EV93 run on pyrochlore Gd₂Hf₂O₇ finished: largest atomic spin magnetic moment = 6.750 Bohr magnetons
r2SCAN+D3(BJ) run on HfO₄V (No. 12) finished: largest atomic spin magnetic moment = 0.786 Bohr magnetons
DFT-PBEsol run on O₆TaTiV (No. 102) finished: largest atomic spin magnetic moment = 1.360 Bohr magnetons
WC run on Ag₂Cr₂S₆Si (No. 12) (remark: not the ground state) finished: largest atomic spin magnetic moment = 2.826 Bohr magnetons
DFT-PBEsol run on TlCdCrCl6 (P312), (11-20) surface, 13.0 Å film finished: largest atomic spin magnetic moment = 2.714 Bohr magnetons
SCAN run on ClO₄Sb₃ (No. 13), V_Cl×, periodic cell with 32 atoms (remark: doubtful: the result may have an error that comes from the set-up or the analysis) finished: largest atomic spin magnetic moment = 0.122 Bohr magnetons
HSE12 run on GdMnO3 (Pnma) (remark: not the ground state) finished: largest atomic spin magnetic moment = 6.948 Bohr magnetons
r2SCAN+rVV10 run on AgCl₆Cs₂Fe (No. 225) (remark: not the ground state) finished: largest atomic spin magnetic moment = 4.039 Bohr magnetons [lab value: ordered moment = 3.5 μB (for Fe, 1.5 K, neutron powder diffraction)]